Calculated properties

Task: estimate the DFT-PBEsol result for Rb₂TeBr₂Cl₂I₂ (space group C2/m) (-4.5% [010] uniaxial strain) (remark: doubtful).
Answer: mean electron effective mass 0.40 electron masses

Q: What does r2SCAN+rVV10 give for RbTaF₆ (space group R3̄m) (remark: doubtful: it includes the strain energy of another functional's geometry)?
A: The formation energy is -3.47 eV per atom.

Task: estimate the r2SCAN+SOC result for TaRu₂In (space group Fm3̄m) (+6.75% shear, axes [110] and [001]) (remark: doubtful: the average over energy may be far from the value at the Fermi level itself, and can even change the other way).
Answer: density of states within about 0.2 eV of the Fermi level 0.102 states/eV per atom

Task: estimate the DFT-HSE06 result for Np (space group P4/nmm).
Answer: calculated band gap 0.00 eV
In the lab, it shows a band gap of 0 eV (β, metallic, no gap).

Task: estimate the DFT-PBEsol result for InScPt₂Ga₂ (space group P3̄m1) (at 7.5 gigapascals).
Answer: density of states within about 0.2 eV of the Fermi level 0.425 states/eV per atom

Q: What does DFT-HSE06 give for CaSe₂ (space group C2/c)?
A: The calculated smallest direct gap is 1.406 eV and the hole mass (harmonic mean over directions) is 0.901 m_e.

Task: estimate the WC result for 1T-PdSe₂ (+1% [11̄00] uniaxial strain).
Answer: volume 19.8 Å³ per atom
Experimentally, unstrained PdSe2 (Pbca) has a volume of 21.20 Å³/atom (diffraction).

Q: What does Stillinger-Weber (force field) give for Cd₆ZnS₂Se₅ (space group R3m) (-2.4% isotropic strain within the (0001) plane)?
A: The energy relative to the unstrained cell is 12.22 meV/atom and the mean in-plane stress, positive in tension is -3.210 GPa.

Q: What does r2SCAN0 give for ordered PbS₀.₅Te₀.₅ (space group C2/m) (remark: doubtful: it includes the strain energy of another functional's geometry)?
A: The energy relative to the C2/m order is -14.46 meV/atom.

Q: What does PET-MAD-S 1.6 (machine-learned potential) give for Ga7P2Bi2Sb3 (space group R3m) (at 2 GPa)?
A: The volume is 26.3 Å³ per atom.

Q: What does BEEF-vdW give for BiVCl₆ (space group R3̄)?
A: The volume is 26.5 Å³ per atom.

Q: What does GW (G0W0@r2SCAN) give for γ-InSe (space group R3m) (+2.4% isotropic strain within the (101̄0) plane)?
A: The calculated band gap is 1.45 eV.
In the lab, unstrained InSe (rhombohedral, R3m) shows a band gap of 1.32 eV (indirect).